Calculated properties

EAM (force field) predicts that cubic Pt1 Ta1 Ti1 W1 (space group F4̄3m) has a volume of 17 Å³ per atom.

GLLB-SC gives tetragonal Au1 Cl1 (space group I4₁/amd) an electron effective mass of 1.25 electron masses.

HSE06 hybrid DFT gives rhombohedral As6 In7 P1 (space group R3m) (at 4 GPa) a calculated smallest direct gap of 0.840 eV.

evGW0@r2SCAN gives SbBr3 (space group P-1) a calculated band gap of 3.4 eV.

r2SCAN meta-GGA predicts that orthorhombic Al1 Ba1 Ga1 Se4 (space group Ama2) (uniaxial strain ε = +3% along [001]) has a calculated smallest direct gap of 2.900 eV.

r2SCAN meta-GGA gives orthorhombic La1 Pt2 Sc1 (space group Amm2) a formation energy of -1.2 eV per atom.

GGA-PBEsol predicts that hexagonal Au3 Pd1 (space group P6₃/mmc) has a phonon-limited resistivity at 300 K of 3 μΩ cm.

DFT-LDA gives orthorhombic O4 Pt1 Sr2 (space group Cmmm) (remark: doubtful) a mean electronic relative permittivity of 4.370 and a long-wavelength refractive index (mean over directions) of 2.090.

BEEF-vdW gives tetragonal Ag1 Al1 Ca1 La1 (space group P4mm) (remark: doubtful) a density of states within about 0.2 eV of the Fermi level of 0.677 states/eV per atom and a mean Fermi velocity of 2.628 10⁵ m/s.

GGA-PBEsol gives monoclinic Al3 As3 Ga1 P1 (space group Pm) a volume of 22 Å³ per atom.

GGA-PBEsol predicts that hexagonal Ir1 Ni2 (space group P6̄m2) has a volume of 12 Å³ per atom.

SevenNet-0 (machine-learned potential) gives monoclinic Ba2 Bi2 O2 S1 Te2 (space group C2/m) a bulk modulus of 33 GPa.

r2SCAN meta-GGA predicts that wurtzite AlAs (space group P63mc) (-2.4% uniaxial strain along [0001]) has a volume of 23 Å³ per atom. As measured, unstrained AlAs (F-43m) has a volume of 22.67 Å³/atom (diffraction).

DFT-LDA gives Ag3VSSe3 (space group R3m) a formation energy of -0.2 eV per atom.

GGA-PBEsol predicts that HfPSe (space group Immm) has an elastic Debye temperature of 386.2 K.

r2SCAN meta-GGA predicts that rhombohedral InC₃O₆H₃ (space group R3m) has a volume of 9 Å³ per atom.

BEEF-vdW gives TaPt2Se2S3Te (space group Cm) a volume of 23 Å³ per atom.

r2SCAN meta-GGA gives cubic Bi1 Cd1 Na1 (space group F4̄3m) a density of 6.403 g/cm³, a mean distance to the nearest neighbour of 3.072 Å, a lattice constant a of 7.096 Å and a mean distance from the Bi site to its 8 nearest neighbours of 3.072 Å.

GGA-PBEsol predicts that cubic Co4 Nb1 Ni1 (space group F4̄3m) (in the NbIrCo₄ lattice) has a magnetic moment of 0.7 μB per atom.

r2SCAN50 gives trigonal C4 Ge1 Hf1 Ti2 (space group P3m1) (in the HfTi₂SiC₄ lattice) a calculated smallest direct gap of 3.868 eV.

HSE06 hybrid DFT predicts that orthorhombic Fe3 In4 Ru1 Sc4 (space group Imm2) has a magnetic moment of 0.5 μB per atom.

PBEsol on HSE06 bands with spin–orbit coupling predicts that rhombohedral C2 Si1 Ti1 (space group R3m) (remark: doubtful) has an electron mobility at 300 K (mean over directions) of 80.09 cm²/(V s), an electron mobility at 300 K (in the basal plane) of 86.17 cm²/(V s) and an electron mobility at 300 K (along c) of 67.92 cm²/(V s).

GGA-PBEsol predicts that AgMnO2 (space group C2/m) (-1% biaxial strain in the (100) plane) (remark: not the ground state) has a lowest optical phonon at the zone centre (negative if imaginary) of 79.09 cm⁻¹.

PET-MAD-S 1.6 (machine-learned potential) predicts that C49 HfGe₂ ((001) biaxial strain, ε = -1.5%) has an energy relative to the unstrained cell of 4.592 meV/atom and a mean in-plane stress, positive in tension of -2.755 GPa.